Simulation summary

[DFT (PBEsol)] FeMnB8 in No. 10: formation enthalpy = -0.27 eV per atom
[DFT (PBEsol)] trigonal Te, +1% biaxial strain in the (0001) plane, other dimensions held: wavenumber of the lowest-lying optical phonon at the Brillouin zone centre (negative if imaginary) = 81.84 cm-1
[WC] GdGaO3 in No. 161: net spin moment = 1.40 μ_B/atom
[DFT (PBEsol)] La5ScO9 in No. 156: V/N = 15.1 A^3/atom
[DFT (PBEsol)] In2NAs in No. 156: V/N = 21.2 A^3/atom
[DFT (PBE)] IrPtAl2 in No. 123, +2% biaxial strain in the (001) plane: density of electronic states g(E) within roughly 0.2 eV on either side of the Fermi level = 0.275 states/eV per atom, mean carrier speed at the Fermi energy = 7.472 10⁵ m/s, strain energy = 6.716 meV per atom, average of the two in-plane principal stresses (tension taken as positive) = 3.464 GPa
[PW91] LiFe6Ge3Si in No. 160: net spin moment = 0.87 μ_B/atom
[DFT (PBEsol)] Cs2LiVS4 in No. 70, +1.2% uniaxial strain along [010]: unit cell dimension a = 5.795 Å, lattice parameter b = 13.80 Å, c-axis length = 23.92 Å, volumetric mass density = 3.139 g/cm^3, ⟨dNN⟩ = 2.518 Å, minimum first-shell distance around Cs = 3.512 Å; vs lab value: Cs2LiVS4 (Fddd): a = 5.832, b = 13.61, c = 24.177 Å (diffraction, on the paper's own axes)
[DFT (PBEsol)] CdCoO2 in P-4m2, +0.5% uniaxial strain along [110]: unit cell dimension a = 3.351 Å, c-axis length = 4.791 Å, volumetric mass density = 6.278 g/cm^3, ⟨dNN⟩ = 1.998 Å, minimum first-shell distance around Cd = 2.211 Å, maximum distance from Cd to its first-shell neighbors = 2.211 Å
[DFT (r2SCAN)] Th2Ag in No. 140 (remark: without LO-TO splitting): highest optical phonon frequency at Γ = 152 cm-1
[DFT (r2SCAN)] Mg2Cd3Te5 in No. 160, -2% uniaxial strain along [0001]: unit cell dimension a = 4.641 Å, c-axis length = 55.22 Å, volumetric mass density = 4.953 g/cm^3, ⟨dNN⟩ = 2.800 Å, minimum first-shell distance around Cd = 2.821 Å, maximum distance from Cd to its first-shell neighbors = 2.834 Å
[DFT (PBEsol)] ZnCl2 in Pna21, -0.8% uniaxial strain along [010]: unit cell dimension a = 6.397 Å, lattice parameter b = 7.750 Å, c-axis length = 6.107 Å, volumetric mass density = 2.990 g/cm^3, ⟨dNN⟩ = 2.264 Å, minimum first-shell distance around Zn = 2.263 Å; vs lab value: ZnCl2 (Pna21): a = 6.443, b = 7.693, c = 6.125 Å (X-ray diffraction, on the paper's own axes); unstrained ZnCl2 (δ, Pna21): density = 2.98 g/cm³ (calculated from lattice parameters)
[DFT (r2SCAN)] TlSe in No. 194, -0.5% biaxial strain in the (0001) plane: density of electronic states g(E) within roughly 0.2 eV on either side of the Fermi level = 0.497 states/eV per atom, mean carrier speed at the Fermi energy = 5.750 10⁵ m/s, strain energy = 0.151 meV per atom, average of the two in-plane principal stresses (tension taken as positive) = -0.291 GPa
[PBE+D3] ZnIn2Se4 in No. 42: calculated bandgap energy = 0.97 eV; vs lab value: ZnIn2Se4 (phase not stated): band gap = 1.82 eV (single crystal, photoelectric measurements)
[rVV10] In5GaSe6, freestanding sheet, +4.8% biaxial strain in its plane: electron affinity (EA) = 5.24 eV
[DFT (PBEsol)] NbMoN2 in No. 164: unit cell dimension a = 2.867 Å, c-axis length = 5.721 Å, volumetric mass density = 8.844 g/cm^3, ⟨dNN⟩ = 2.178 Å